Calculated properties

Crystal; Symmetry; Functional; Remark; Result; expt.
cubic Ra2BiScO6 (radium bismuth scandium oxide); Fm-3m; HSE06 hybrid DFT; -; "calculated least direct gap 3.15 eV; calculated band gap with spin-orbit coupling 3.19 eV; calculated least direct gap with spin-orbit coupling 3.19 eV"; -
trigonal RbInThCl6 (rubidium indium thorium chloride); P-31c; r2SCAN+rVV10; -; "calculated least direct gap 3.50 eV; calculated band gap with spin-orbit coupling 3.49 eV"; -
K3AgSe2; R-3c; HSE06 hybrid DFT; -; "calculated least direct gap 3.15 eV; calculated band gap with spin-orbit coupling 2.91 eV"; -
KGeSb; R3m; r2SCAN+rVV10; -; "calculated least direct gap 0.67 eV; calculated band gap with spin-orbit coupling 0.52 eV"; -
luzonite-type InGa3N4; -; GW (G0W0 from r2SCAN); -; "calculated least direct gap 2.29 eV; quasiparticle weight at valence top 0.77; quasiparticle weight at conduction bottom 0.81; calculated band gap with spin-orbit coupling 2.29 eV; calculated least direct gap with spin-orbit coupling 2.29 eV"; "In0.25Ga0.75N (alloy, wurtzite, P63mc): band gap = 2.71 eV (film, spectroscopic ellipsometry); InGa3N4 (alloy, P63mc): band gap = 2.55 eV (film, 105 nm, 295 K, optical transmission)"
monoclinic KCdI2Br; P21/m; r2SCAN+rVV10; -; "calculated least direct gap 3.19 eV; calculated band gap with spin-orbit coupling 2.85 eV"; -
tetragonal Fr2IrF6 (francium iridium fluoride); I4/mmm; HSE06 hybrid DFT; -; calculated least direct gap 2.17 eV; -
trigonal LaAl(PO4)2; P-3; HSE06 hybrid DFT; -; "calculated least direct gap 7.46 eV; calculated band gap with spin-orbit coupling 7.36 eV"; -
orthorhombic Cs4NaNp3O12 (cesium sodium neptunium oxide); Immm; HSE06 hybrid DFT; -; calculated least direct gap 2.85 eV; -
orthorhombic C2H7IN6; Pna21; r2SCAN+rVV10; -; "calculated least direct gap 3.23 eV; calculated band gap with spin-orbit coupling 3.05 eV"; -
Ra2CuCl6; P21/c; HSE06 hybrid DFT; -; "calculated least direct gap 3.02 eV; calculated band gap with spin-orbit coupling 2.90 eV"; -
USe2Cl2; C2/m; HSE06 hybrid DFT; -; calculated least direct gap 2.09 eV; -
tetragonal Sr2GaNbO6 (strontium gallium niobium oxide); I4/m; HSE06 hybrid DFT; -; "calculated least direct gap 4.96 eV; calculated band gap with spin-orbit coupling 4.92 eV"; band gap = 3.8 eV (powder, diffuse reflectance)
RbHgF; P4/nmm; HSE06 hybrid DFT; -; "calculated least direct gap 1.94 eV; calculated band gap with spin-orbit coupling 1.40 eV; calculated least direct gap with spin-orbit coupling 1.81 eV"; -
hexagonal BaAs (barium arsenide); P-62m; HSE06 hybrid DFT; -; "calculated least direct gap 1.10 eV; calculated band gap with spin-orbit coupling 0.89 eV"; -
monoclinic CsK2In3Br6 (cesium potassium indium bromide); C2/m; HSE06 hybrid DFT; -; "calculated least direct gap 3.40 eV; calculated band gap with spin-orbit coupling 3.08 eV"; -
monoclinic Tl3Cu2O4 (thallium copper oxide); C2/c; HSE06 hybrid DFT; -; "calculated least direct gap 1.09 eV; calculated band gap with spin-orbit coupling 1.07 eV"; -
monoclinic Na3Nd2TmTe6 (sodium neodymium thulium telluride); C2/m; HSE06 hybrid DFT; 4f levels left out; "calculated least direct gap 2.33 eV; calculated band gap with spin-orbit coupling 1.44 eV; calculated least direct gap with spin-orbit coupling 2.22 eV"; -
monoclinic AgSeF5; Cc; HSE06 hybrid DFT; -; "calculated least direct gap 5.51 eV; calculated band gap with spin-orbit coupling 5.42 eV; calculated least direct gap with spin-orbit coupling 5.42 eV"; -
rhombohedral K3Y3PaS8 (potassium yttrium protactinium sulfide); R-3m; r2SCAN+rVV10; -; "calculated least direct gap 0.50 eV; calculated band gap with spin-orbit coupling 0.37 eV"; -
orthorhombic CsPtS2 (cesium platinum sulfide); Cmcm; HSE06 hybrid DFT; -; calculated least direct gap 0.82 eV; -
Rb2SrCaF6; P21/c; r2SCAN meta-GGA; -; calculated least direct gap 7.30 eV; -
monoclinic Na2TiSnCl8 (sodium titanium tin chloride); P2/m; HSE06 hybrid DFT; -; "calculated least direct gap 0.93 eV; calculated band gap with spin-orbit coupling 0.91 eV; calculated least direct gap with spin-orbit coupling 0.92 eV"; -
monoclinic YBiO2S; P21/m; HSE06 hybrid DFT; -; "calculated least direct gap 3.58 eV; calculated band gap with spin-orbit coupling 2.72 eV; calculated least direct gap with spin-orbit coupling 3.10 eV"; -